DFT results

Compound	Symmetry	System	Method	Remark	Calculated band gap [eV]	experimental value
Al2SiTe	I-42d	+1.5% shear strain between [001] and [100]	PBE0	-	2.21	-
Ge3Si5C8	P3m1	-	HISS	-	2.79	-
chalcopyrite ZnSnN2	I-42d	+2% uniaxial deformation along [001]	hybrid DFT (HSE06)	-	1.12	-
Si	Ia-3	+1.5% biaxial strain in the (110) plane, other dimensions held	DFT (r2SCAN)	-	0.00	unstrained Si (BC8, Ia-3): band gap 0.03 eV (direct)
orthorhombic BaNi2P4	-	-	r2SCAN+SOC	-	0.00	-
CsNaZn2Sb2	P-3m1	-	DFT (PBEsol)	-	0.54	-
PbS2	Pnnm	-	rVV10	-	0.59	-
YScIn2N4	R3m	-3% uniaxial strain along [0001], other dimensions held	DFT (PBEsol)	-	1.16	-
ZrSe2	R-3m	-0.75% isotropic strain within the (0001) plane	HSEsol	-	0.76	unstrained ZrSe2 (P-3m1): band gap 1.12 eV (single crystal, optical absorption)
Ba2Zn3S5	Cmmm	-	hybrid DFT (HSE06)	doubtful	0.48	-
Fr2Rb6Te3Se	Fmm2	-	hybrid DFT (HSE06)	-	2.33	-
Ta2CB	P-3m1	-	hybrid DFT (HSE06)	-	0.00	-
SrZnGa	Imm2	-	HSE03+SOC	-	0.00	-
GaBNP	P3m1	-4.5% biaxial strain in the (10-10) plane, other dimensions held	hybrid DFT (HSE06)	-	1.57	-
CaBe2P2	P-3m1	-	hybrid DFT (HSE06)	-	1.39	-
Zn2SnPbSb4	I-4	external pressure of 1.5 GPa	DFT (PBEsol)	-	0.00	-
OsTlOCl4	C2/m	+3% isotropic strain within the (100) plane	HISS	-	0.00	-
Ba4Hf3O10	I4/mmm	external pressure of 2 GPa	hybrid DFT (HSE06)	-	5.21	-
Sr2CuZn	R3m	-	HISS	-	0.00	-
CuPS4	P-1	-	rVV10	-	0.68	-
Sc2RuAgC	P4/mmm	-	hybrid DFT (HSE06)	-	0.00	-
Y2AlSi2	Immm	+1% isotropic strain within the (001) plane	hybrid DFT (HSE06)	-	0.00	-
CaZnSi2	R-3m	-	DFT (LDA)	-	0.00	-
Cd2HgSnS4	Pmm2	at the lattice parameters of Cd2HgZnS4	hybrid DFT (HSE06)	-	1.37	-
Mo2VN3	Amm2	-	DFT (PBEsol)	-	0.00	-
SnSi5N8	Pm	-	hybrid DFT (HSE06)	-	4.59	-
Ga2AlNAs2	Cm	-	hybrid DFT (HSE06)	-	0.00	-
Ca2SeTe	P4/mmm	-	r2SCAN50	-	4.95	-
BiTeSe	C2/m	on the lattice of SbTeSe	DFT (PBEsol)	-	0.00	-
BeMg3Te4	P-43m	-	hybrid DFT (HSE06)	-	3.25	-
BaSr2Pb3SeS5	Cm	-	hybrid DFT (HSE06)	-	2.40	-
AgCu2GaO4	I-42m	-	hybrid DFT (HSE06)	-	2.00	-